Compound; Space group; System; Functional; Remark; Result; experimental value
Fe3As2O8; P-1, #2; -2% (001) biaxial strain; HISS; -; magnetic moment 0.92 μB per atom; -
Ge7C; P-43m, #215; +1.6% (111) biaxial strain; r²SCAN; -; "DOS within ~0.2 eV of E_F 0.073 states/eV per atom; strain energy E_s 5.899 meV atom⁻¹; mean in-plane normal stress in the tension-positive convention 3.010 GPa"; -
L10 NiPt; P4/mmm; +3% shear strain between [001] and [100]; DFT-LDA; -; magnetic moment 0.34 μB per atom; unstrained NiPt (disordered, Fm-3m): saturation moment per atom = 0.25 μB (disordered, vibrating sample magnetometer)
CdIn2SiO6; R3, #146; ε_[0001] = +4.5%, uniaxial; PET-OMAD-S (machine-learned potential); -; "strain energy E_s 14.07 meV atom⁻¹; uniaxial stress (tension positive) 8.918 GPa"; -
Zr2Ti3Cr; R-3m, #166; -; r²SCAN; -; V/N 18.8 Å³ per atom; -
V12Cr2SiGe; Fm-3, #202; -; vdW-DF2; -; DOS within ~0.4 eV of E_F 1.107 states/eV per atom; -
Zr2FeSi3; P63/mmc; -; GGA-PBEsol; -; heat of formation -0.78 eV atom⁻¹; -
NaLiZnTe2; P3m1, #156; +1.5% (0001) biaxial strain; GGA-PBEsol; -; calculated smallest direct gap 0.789 eV; -
NaAlGeSe4; I-4; -; GGA-PBEsol; -; compression modulus 21 GPa; -
MnAu5Al; P4/mmm; -; LDA (VWN); -; "DOS within ~0.4 eV of E_F 0.399 states/eV per atom; largest single-site spin moment (m_max) 4.106 μB"; -
CaZrTi2O7; C2, #5; -; rigid-ion Morse (force field); doubtful: it relaxed to a cell whose proportions differ from the given one's by over 8%; lowest Γ-point phonon frequency excluding acoustic modes (imaginary reported as negative) -55.40 1/cm; -
3R beta-CuCNS; -; -3% (10-10) biaxial strain; r²SCAN; -; "strain energy E_s 13.57 meV atom⁻¹; mean in-plane normal stress in the tension-positive convention -4.065 GPa"; -
IrAlO4; I41md, #109; -; r²SCAN+rVV10; -; calculated VBM–CBM gap 0.00 eV; -
BiFeO3; P4mm; -; rev-vdW-DF2; -; "largest single-site spin moment (m_max) 3.658 μB; median photon energy hν for optical transitions 3.752 eV"; BiFeO3 (R3c): ordered moment = 3.8 μB (for Fe, approximate)
ordered GaSe0.5S0.5; P2/m, #10; -; HSE; -; calculated VBM–CBM gap 2.15 eV; -
HfTiAsB; P63mc, #186; lattice fixed to that of HfTiAsP; r²SCAN; -; "DOS within ~0.2 eV of E_F 0.360 states/eV per atom; VRH shear modulus G 69.31 GPa; modulus of elasticity (Hill average) 166.3 GPa; C11 156.8 GPa; C12 42.54 GPa; C13 60.14 GPa"; -
tin(II) sulfide; Amm2, #38; -; r²SCAN; -; DOS within ~0.2 eV of E_F 0.042 states/eV per atom; -
C4H10Br2AuN10; P-1, #2; -; HSE06+D3(BJ); -; V/N 11.6 Å³ per atom; -
BaCuTiH6; F-43m, #216; ε_[111] = +0.5%, uniaxial; GGA-PBEsol; -; "DOS within ~0.2 eV of E_F 0.721 states/eV per atom; degree of spin polarisation around E_F 88.43 %; largest single-site spin moment (m_max) 0.814 μB; strain energy E_s -1.106 meV atom⁻¹; uniaxial stress (tension positive) 0.068 GPa"; -
Al4SiC4; P63mc, #186; under 3 GPa; HSE; -; "lattice parameter along the a axis 3.252 Å; c-axis lattice parameter 21.55 Å; theoretical density 3.096 g/cm^3; mean nearest-neighbour (NN) spacing 1.925 Å; shortest Al–neighbor distance in the first coordination shell 1.897 Å; longest Al–X distance (X = first-shell neighbor) 2.131 Å"; "Al4SiC4 (hexagonal, P63mc) at ambient pressure: density = 3.03 g/cm³; Al4SiC4 (hexagonal wurtzite-type Al4SiC4, P63mc) at ambient pressure: a = 3.281, c = 21.704 Å (single crystal, XRD and TEM)"
InGaAl8As4P6; Pm; +1.5% biaxial strain in the (001) plane, other dimensions held; GLLB-SC; doubtful; electron effective mass m* 0.35 mₑ; -
Ag4Au5Pd; P2/m, #10; -; BEEF-vdW; doubtful: it includes the strain energy of another functional's geometry; heat of formation -0.05 eV atom⁻¹; -
Zn2Cd3Hg3Se2Te6; P1, #1; -; MACE-MPA-0 (machine-learned potential); -; heat of formation -0.40 eV atom⁻¹; -
W2N3Br3; Pm, #6; -; rVV10; -; DOS within ~0.2 eV of E_F 0.389 states/eV per atom; -